Simulation summary

Formula	Space group	observed	Theory	Bulk modulus [GPa]
rock salt YS	Fm-3m, #225	bulk modulus 96.9 GPa (single crystal, sound velocity at 30 MHz)	SevenNet-0 (machine-learned potential)	93